Computed values

Ti6Ge2N9 in P-3m1 by r2SCAN => variation of reflectance R with polarisation at 800 nm 3 points
Rb2MgGeTe4(10-1) surface in C2/c by r2SCAN+rVV10 => surface energy 0.25 J/m^2
CsSbAs in C2/m by r2SCAN+rVV10 => atomic volume 37.2 A^3/atom
Ba4YN3 (barium yttrium nitride) in R-3m by r2SCAN => crystal density 4.97 g/cm^3, ΔE vs. competing phases 99 meV per atom, cohesion energy 4.16 eV per atom, D(EF) 0.52 per eV per atom
CaHgTi2O6 (calcium mercury titanium oxide) in Pmn21 by r2SCAN => enthalpy of formation -2.77 eV per atom
ordered Ga0.5Al1.5Se3 in P1 by r2SCAN => shear modulus 23 GPa, Young's modulus 56 GPa
HfTe3 (hafnium telluride) in P21/m by r2SCAN+rVV10 => atomic volume 29.1 A^3/atom
MnSe (manganese selenide) in P63mc by r2SCAN => atomic volume 25.0 A^3/atom [measured: volume 24.70 Å³/atom (diffraction)]
Rb2Au2SnSe2S2 in Pbcn, temperature: 300 by Boltzmann equation in PET-MAD, on a structure that the potential relaxed and DFT didn't => mean lattice thermal conductivity κL at room temperature (BTE, machine learning potential) 0.32 W m-1 K-1, largest principal value of the lattice thermal conductivity tensor at room temperature (machine learning interatomic potential, phonon BTE) 0.47 W m-1 K-1, lattice thermal conductivity along the least conductive direction at room temperature (BTE, machine-learned potential) 0.19 W m-1 K-1, ratio of κL along the most conductive direction to that along the least conductive at room temperature (Boltzmann transport, ML interatomic potential) 2.41, average isotopically pure lattice thermal conductivity at room temperature (BTE, machine-learning potential) 0.33 W m-1 K-1, average phonon linewidth-to-frequency ratio at room temperature from the Boltzmann transport equation with a machine-learned interatomic potential 5.94 %
Cs2PbGe (cesium lead germanide) in I-42d, temperature: 300 by PBEsol => κ_lat,c (300 K, BTE, PBEsol) 0.19 W m-1 K-1
CaMg2WN4 (calcium magnesium tungsten nitride) in Pmn21 by r2SCAN, for one domain at 0 K => absolute c-axis piezoelectric strain coefficient d33 14.9 pC/N
LiSrO in P4/nmm by r2SCAN, from the optical spectrum => conduction-electron plasma energy 3.11 eV
Sc2Au3Ga5 intermetallic in Cmc21 by r2SCAN => bulk elastic modulus 109 GPa
NiGe (nickel germanide) in P6/mmm, (10-10) surface, spin polarization neglected by r2SCAN => surface energy 1.13 J/m^2
Be3TeSe2 in Imm2, temperature: 300, grain: 20 by Boltzmann equation in PET-MAD, on a structure that the potential relaxed and DFT didn't => mean lattice thermal conductivity κL at room temperature (BTE, machine learning potential) 44.52 W m-1 K-1, largest principal value of the lattice thermal conductivity tensor at room temperature (machine learning interatomic potential, phonon BTE) 54.46 W m-1 K-1, lattice thermal conductivity along the least conductive direction at room temperature (BTE, machine-learned potential) 37.46 W m-1 K-1, ratio of κL along the most conductive direction to that along the least conductive at room temperature (Boltzmann transport, ML interatomic potential) 1.45, average isotopically pure lattice thermal conductivity at room temperature (BTE, machine-learning potential) 70.00 W m-1 K-1, average phonon linewidth-to-frequency ratio at room temperature from the Boltzmann transport equation with a machine-learned interatomic potential 0.30 %
NaCaLa6Al12Th8Si12O20 in R-3m, gap: HSE06, wavelength: 365, period: 100, width: 30, height: 150 by Meep, on r2SCAN => WGP extinction ratio at 365 nm 32.2 dB, transmission of the wire grid at 365 nm 64 %
RaAu in Cmcm by r2SCAN => atomic volume 36.4 A^3/atom
ZnBe3Te4 (zinc beryllium telluride) in P-43m by r2SCAN => electronic contribution to the dielectric constant from r2SCAN 7.11
CuIn3P2Te2 in P-4m2 by r2SCAN+rVV10 => enthalpy of formation -0.33 eV per atom
rock-salt BaO in Fm-3m by TASK => theoretical offset of the lowest direct gap above the band gap from the TASK meta-GGA 0.00 eV
Co4IrPt intermetallic in P4/mmm by r2SCAN => atomic volume 12.5 A^3/atom
CsAlO2 (cesium aluminum oxide) in Cmce, temperature: 300 by r2SCAN => lattice contribution to the thermal conductivity at room temperature, maximized over direction (Boltzmann equation, r2SCAN functional) 5.32 W m-1 K-1, Tr(κL)/3 of the isotopically pure material at room temperature (BTE, r2SCAN functional) 3.59 W m-1 K-1, four-phonon scattering fraction for heat-carrying modes at room temperature from the Boltzmann transport equation with r2SCAN 10.2 %, phonon MFP at 50% of cumulative κL at room temperature from the Boltzmann transport equation with r2SCAN 4.8 nm, κph,a (300 K, r2SCAN BTE) 5.32 W m-1 K-1, phonon thermal conductivity along b at room temperature from r²SCAN Boltzmann transport calculations 0.84 W m-1 K-1
KAcS2 (potassium actinium sulfide) in I41/amd by r2SCAN+rVV10 => crystal density 4.60 g/cm^3, ΔE vs. competing phases 38 meV per atom, cohesion energy 4.88 eV per atom
Mn3Ta2O8 (manganese tantalum oxide) in C2/c, temperature: 300 by Boltzmann equation in r2SCAN+U => mean phonon Γ/ω (r2SCAN+U, 300 K) 2.6 %, coherence fraction κC/κL at room temperature (r2SCAN+U, BTE) 15.69 %
Sr3AgHBrF3 in Imm2 by r2SCAN => net magnetization 0.00 μB/atom
Sc2V2C3 (scandium vanadium carbide) in Cmmm by a learned potential, on a structure that the potential relaxed and DFT didn't => volume after relaxation with a machine-learning interatomic potential instead of DFT 12.05 A^3/atom, MLFF formation energy E_form of the MLFF-optimised structure without DFT re-optimisation -0.565 eV per atom, MLIP energy above competing phases (MLIP-relaxed structure, no DFT relaxation) 47 meV per atom
CaMgTe2 (calcium magnesium telluride) in R-3m, (21-34) surface by r2SCAN+rVV10 => surface energy 0.58 J/m^2
ScTi2Ru3 intermetallic in Cmmm by phonons alone in r2SCAN, at 300 K => electron λ_mfp (300 K, r2SCAN, any SOC correction applied) 34.2 nm, intrinsic (phonon-limited) resistivity ρ at room temperature 4.27 micro-ohm cm
TaWC2 (tantalum tungsten carbide) in P-6m2 by r2SCAN => shear modulus 220 GPa, Young's modulus 544 GPa
Sr2MgZn(CN2)4 in Pban by r2SCANh => theoretical band gap Eg 4.93 eV
Ni3P (nickel phosphide) in Pnma by Meep, on r2SCAN => WGP extinction ratio at 193 nm 26.1 dB, transmission of the wire grid at 193 nm 28 %
AuCdIn intermetallic in R-3m by r2SCAN => crystal density 10.14 g/cm^3, ΔE vs. competing phases -4 meV per atom, cohesion energy 2.56 eV per atom, D(EF) 0.35 per eV per atom